compound & symmetry & system & theory & remark & result & experiment \\
\hline
Be2CuInS4 & I-42m & - & PBEsol & - & effective mass of electrons 0.26 m_0 & - \\
molybdenum monocarbide & #63 & external pressure of 4 GPa & r2SCAN & - & d_max from Mo to its first coordination shell 2.143 Å; volumetric strain -2.710 % & - \\
intermetallic TaRuRhNi & #47 & - & r2SCAN & - & intrinsic resistivity at 300 K 14.9 micro-ohm cm & - \\
LaAgMgAl4 & P4/mmm & - & SOGGA & - & DOS within ~0.2 eV of E_F 0.380 states/eV per atom & - \\
CrIn₂SbO₈ & #65 & - & HSE06 & - & formation enthalpy -1.44 eV/atom & - \\
intermetallic Mg₂Sc₂Pd & #139 & - & r2SCAN & - & minimum optical phonon frequency ω_min at the Γ point (imaginary modes negative) 96.45 cm⁻¹ & - \\
hcp Au & P63/mmc & -0.5% uniaxial strain along [11-20] & EAM (force field) & - & cell volume per atom 16.8 A^3/atom & unstrained Au (P63/mmc): volume = 17.77 Å³/atom (diffraction) \\
Li₂TiCl₆ (lithium titanium chloride) & #148 & - & rev-vdW-DF2 & - & Voigt–Reuss–Hill shear modulus 12.07 GPa; VRH-averaged elastic modulus E 30.06 GPa; single-crystal elastic constant C11 51.44 GPa; single-crystal elastic constant C12 14.00 GPa; single-crystal elastic constant C13 6.44 GPa & - \\
intermetallic BeCdSn₂Bi₄ & #82 & - & r2SCAN & - & DOS within ~0.2 eV of E_F 0.067 states/eV per atom & - \\
Na₂MoO₂S₂ & #15 & - & PBEsol & doubtful: it relaxed to a cell whose proportions differ from the given one's by over 8% & bulk modulus 11 GPa & - \\
KSc₂FeO₆ (potassium scandium iron oxide) & #148 & - & PBEsol & - & formation enthalpy -2.35 eV/atom & - \\
intermetallic VTa₂ & #164 & in the unit cell of VMo₂ & TASK & - & DOS within ~0.2 eV of E_F 1.195 states/eV per atom; avg. Fermi velocity v_F 3.885 10⁵ m/s & - \\
ScAlN2 & P3m1 & at 2.5 GPa & evGW0@r2SCAN & - & computed smallest valence-to-conduction band gap at the same k-point 4.929 eV & - \\
ZrTeHBr & #160 & in the unit cell of ZrTeHI & rVV10 & without LO-TO splitting & top zone-centre optical mode 889 cm⁻¹ & - \\
intermetallic WCo₂Ni & #123 & in the unit cell of TiCo₂Ni & LDA & - & DOS within ~0.2 eV of E_F 0.653 states/eV per atom; avg. Fermi velocity v_F 2.334 10⁵ m/s; largest local magnetic moment (spin contribution) 0.000 μ_B & - \\
Lu₃SeS₂ & #164 & - & r2SCAN & - & phonon-limited basal-plane resistivity at 300 K 47.25 micro-ohm cm; c-axis ρ_e-ph at 300 K 52.79 micro-ohm cm; electron-phonon coupling constant λ 0.983; electronic mean free path ℓ at 300 K 2.767 nm & - \\
Ba2Ag2SeTeBr2 & P4mm & - & r2SCAN & - & directional harmonic mean hole mass ⟨1/m_h*⟩⁻¹ 0.802 m_0 & - \\
Ca2Cd2AsS2Cl & Imm2 & on the lattice of Ca2Mg2AsS2Cl & r2SCAN+D3(BJ)-ATM & doubtful & one-third of the trace of the high-frequency dielectric tensor 6.926; directionally averaged long-wavelength refractive index 2.632 & - \\
K2CaCd2Te4 & C2/m & - & PBEsol & - & directional harmonic mean hole mass ⟨1/m_h*⟩⁻¹ 0.509 m_0; Voigt–Reuss–Hill shear modulus 10.67 GPa; VRH-averaged elastic modulus E 27.25 GPa; Poisson's ratio from the Hill-averaged bulk and shear moduli 0.277; polycrystalline P-wave velocity 2.717 km/s & - \\
Mo₃B₂ (molybdenum boride) & #127 & - & r2SCAN & - & DOS within ~0.2 eV of E_F 0.465 states/eV per atom & - \\
KNaPbHgCl₆ & #146 & - & DD-r2SCANH & - & computed VBM–CBM gap 4.35 eV & - \\
Ba2LaZrO6 & C2/m & - & PBEsol & - & elastic-constant Debye temperature T_D 348.1 K & - \\
Ge2STe & Cm & -1% biaxial strain in the (001) plane & PET-MAD-S 1.6 (machine-learned potential) & doubtful: it relaxed to a cell whose proportions differ from the given one's by over 8% & average κ_L at 300 K 2.037 W/m·K; isotopically pure lattice thermal conductivity κ_pure at 300 K, averaged over x, y and z 2.061 W/m·K & - \\
intermetallic SrMgZn₂ & #160 & - & HSEsol & - & computed VBM–CBM gap 0.00 eV & - \\